Computed values

rhombohedral HgMnF$_6$ (No. 148) was studied in r2SCAN, where its cell length a equals 5.081 angstrom and its lattice constant c equals 14.22 angstrom.

A neutral germanium monovacancy ($\mathrm{V_{Ge}}$) in tetragonal Na$_2$FeGeS$_4$ (No. 82) (32-atom simulation cell) was studied in HSE06, where its theoretical max. energy gap near E$_F$ equals 1.723 eV, its theoretical E$_{gap}$ (HOMO-LUMO) equals 1.723 eV, its total spin magnetic moment of the cell equals 20 μ_B and its highest spin magnetic moment among all atomic sites equals 3.808 μ_B.

orthorhombic La$_2$FeGe$_4$ (No. 38) was studied in HSE06, where its net spin moment equals 0.39 Bohr magnetons per atom.

tetragonal Pt$_2$Pd$_{10}$AsP (No. 139) was studied in PET-MAD-S 1.6 (machine-learned potential), where its B$_0$ equals 172 GPa.

Aluminum-site iron ($\mathrm{Fe_{Al}}$) (6-fold site) in sillimanite (Al$_2$SiO$_5$) (No. 62) (1 out of 8) was studied in MGGAC, where its total spin magnetic moment of the cell equals 5.002 μ_B and its highest spin magnetic moment among all atomic sites equals 4.256 μ_B.

Within PET-MAD-S 1.6+D3(BJ) (machine-learned potential), As substituting for Se (next to 1 Bi and 5 Sb) in Bi2Sb4Se3Te6 (P1) (1 in 6) is found to have a substitution energy of 0.97 eV.

rhombohedral Hf$_4$Zr$_3$Ti$_3$Rh$_2$ (No. 166) was studied in SOGGA, where its E$_{form}$ equals -0.25 eV per atom.

Hg6ZnCd5Se4Te8 (Fmm2) was studied in PBEsol, where its atomic volume equals 31.8 Å3/atom.

Within HSE06+D3(BJ), 1T'-TaTe$_2$ (No. 12) is found to have a theoretical band gap of 0.00 eV. As measured, it has a band gap of 0 eV (metallic, no gap).

Within PBEsol, Zr2Ti2VN5 (I4mm) is found to have a B$_0$ of 279 GPa.

triclinic HfZrTi$_2$Sn$_2$S$_{12}$ (No. 1) was studied in rev-vdW-DF2, where its Zr–neighbour distance averaged over the 6 closest atoms equals 2.564 angstrom.

Within r2SCAN, tantalum-site chromium ($\mathrm{Cr_{Ta}}$) in 1T-TaS$_2$ (25% Cr doping) is found to have an electronic density of states near the Fermi level (within about 0.4 eV) of 0.331 states/eV per atom, a spin polarization ratio near the Fermi energy of 0.66 %, a total spin magnetic moment of the cell of 2.701 μ_B and a highest spin magnetic moment among all atomic sites of 2.732 μ_B.

Li substituting for Ge in TaGe2 (P3212) (1 in 18) was studied in HSE03, where its electronic density of states near the Fermi level (within about 0.4 eV) equals 0.254 states/eV per atom.

tetragonal PdRh$_2$S$_4$ (No. 141) was studied in HSE06, where its electronic density of states near the Fermi level (within about 0.4 eV) equals 0.455 states/eV per atom.

Vanadium-site lead ($\mathrm{Pb_{V}}$) in orthorhombic TaVO$_5$ (No. 62) (1 out of 4) was studied in PBEsol, where its theoretical E$_{gap}$ (HOMO-LUMO) equals 0.186 eV.

P substituting for Sn (site 1 of 2) in SnGe3Si (R3m) (1 in 6) was studied in PBEsol (remark: doubtful: it relaxed to a cell whose proportions differ from the given one's by over 8%), where its electronic density of states near the Fermi level (within about 0.4 eV) equals 0.182 states/eV per atom.

Ga-III(110) (No. 139) (9.9 Å slab) was studied in PET-MAD-S 1.6 (machine-learned potential), where its surface energy per unit area equals 0.58 J m-2. Experiment gives Ga (Cmce) a mean surface energy of 0.77 J/m² (293 K).

orthorhombic LaS$_2$(100) (8.0 Å slab) was studied in HSE06, where its surface energy per unit area equals 0.54 J m-2.

Ruthenium-site copper ($\mathrm{Cu_{Ru}}$) in tetragonal Ru$_2$NiB$_2$ (No. 127) (1 out of 16) was studied in PBEsol, where its substitution energy equals 0.79 eV.

cubic Zr$_4$Ag$_3$Pd$_5$Sn$_4$ (No. 215) was studied in MACE-MPA-0 (machine-learned potential) (remark: doubtful: the cell and its end members may not have kept one structure), where its mixing enthalpy with respect to Fm$\bar{3}$m ZrPd$_2$Sn and Fm$\bar{3}$m ZrAg$_2$Sn equals -19.98 meV atom⁻¹.

monoclinic Co$_4$PtNi$_8$ (No. 12) was studied in PBEsol, where its E$_{form}$ equals -0.01 eV per atom.

monoclinic Mg$_2$Cd$_3$ZnSe$_6$ (No. 8) was studied in r2SCAN, where its cell length a equals 15.66 angstrom, its lattice constant b equals 4.236 angstrom and its lattice constant c equals 10.11 angstrom.

B19′ PdTi was studied in PBEsol, where its cell length a equals 2.753 angstrom, its lattice constant b equals 4.522 angstrom, its lattice constant c equals 4.848 angstrom, its ρ equals 8.500 g/cm3, its average nearest-neighbour interatomic distance equals 2.675 angstrom and its Pd–neighbour distance averaged over the 11 closest atoms equals 2.752 angstrom.

The (100) surface of ScZnSn (Pnma) (13.3 Å film) was studied in r2SCAN, where its theoretical band gap equals 0.00 eV.